Calculated properties

At the GGA-PBE level, NbO$_2$ [P4$_2$/mnm, No. 136] (using the TiO$_2$ cell parameters) shows a mean nearest-neighbour (NN) spacing of 1.939 Å and a ⟨d⟩ from the Nb site to its 6 NNs of 1.982 Å.
At the r²SCAN level, K2SeBr6 [Fm-3m] shows an a-axis lattice constant of 10.49 Å, a crystal density of 3.660 g cm⁻³, a mean nearest-neighbour (NN) spacing of 2.830 Å, a d$_{min}$(Br–first shell) of 2.579 Å and a longest Br–neighbour distance in the first coordination sphere of 2.579 Å. As measured, it has a = 10.38 Å (K2PtCl6 type (J1_1)).
According to GGA-PBE, Zr$_2$CN [R-3m, No. 166] has a volume per atom of 12.6 Å^3/atom.
According to PBE+U, TiMnMoO7 [P-1] has a maximum spin magnetic moment on a single atom of 3.000 Bohr magnetons.
At the PBE+D3(BJ) level, B$_2$NP [Pmm2, No. 25] shows an a-axis lattice constant of 2.825 Å, a b of 6.738 Å, a c of 5.032 Å, a crystal density of 2.309 g cm⁻³ and a mean nearest-neighbour (NN) spacing of 1.557 Å.
According to r²SCAN, ordered Ge$_{0.75}$Si$_{0.25}$ [P3m1, No. 156] (under biaxial strain of +2.4% in the (0001) plane) has a volume per atom of 23.0 Å^3/atom.
At the HSE06@PBE level, Hf3Si3N8 [P-6] shows a computed direct gap E$_g$,dir of 3.568 eV.
At the r²SCAN level, ordered Ga$_{0.5}$Al$_{0.5}$N [P3m1, No. 156] shows a hole conductivity effective mass (directional harmonic mean) of 0.637 m0.
According to GGA-PBEsol, ZrSiS [P4/nmm, No. 129] (under biaxial strain of +1.6% in the (110) plane) (remark: without LO-TO splitting) has a highest optical phonon frequency at Γ of 384 cm^-1. Experimentally, unstrained ZrSiS (tetragonal PbFCl-type, P4/nmm) has a highest zone-centre phonon of 347 cm⁻¹ (single crystal, 300 K, Raman spectroscopy).
At the GGA-PBEsol level, LaAu [Cmcm] (+4.5% shear strain between [100] and [001]) shows a density of states within about 0.2 eV of the Fermi energy of 0.731 states/eV per atom, an average electron speed at the Fermi level of 4.354 10⁵ m/s, an E(ε) − E(0) of 4.782 meV per atom and a shear stress of 1.333 GPa.
According to HSE, SnSi$_2$O$_6$ [C2, No. 5] (using the TiSi$_2$O$_6$ cell parameters) has a computed direct gap E$_g$,dir of 5.436 eV.
According to PET-MAD-S 1.6 (machine-learned potential), GaH$_2$F [P4/mmm, No. 123] has a Voigt–Reuss–Hill shear modulus of 48.82 GPa, a modulus of elasticity (Hill average) of 120.0 GPa, an elastic tensor component C$_{11}$ of 157.5 GPa, an elastic tensor component C$_{12}$ of 21.79 GPa, an elastic tensor component C$_{13}$ of 6.57 GPa and an elastic tensor component C$_{33}$ of 301.7 GPa.
At the GGA-PBEsol level, SnBe$_3$ [P-6m2, No. 187] shows a density of states within about 0.2 eV of the Fermi energy of 0.455 states/eV per atom and an average electron speed at the Fermi level of 7.391 10⁵ m/s.
At the DFT-LDA level, Sn$_5$C$_3$Ge$_2$ [R3m, No. 160] shows an E$_{form}$ of 0.71 eV atom⁻¹.
At the GGA-PBE level, B$_2$Nb$_2$SO$_7$ [Cm, No. 8] (under biaxial strain of -3% in the (010) plane) shows a volume per atom of 10.0 Å^3/atom.
According to HSE, ordered CdTe$_{0.5}$Se$_{0.5}$ [P-4m2, No. 115] has a computed band-gap energy of 1.27 eV.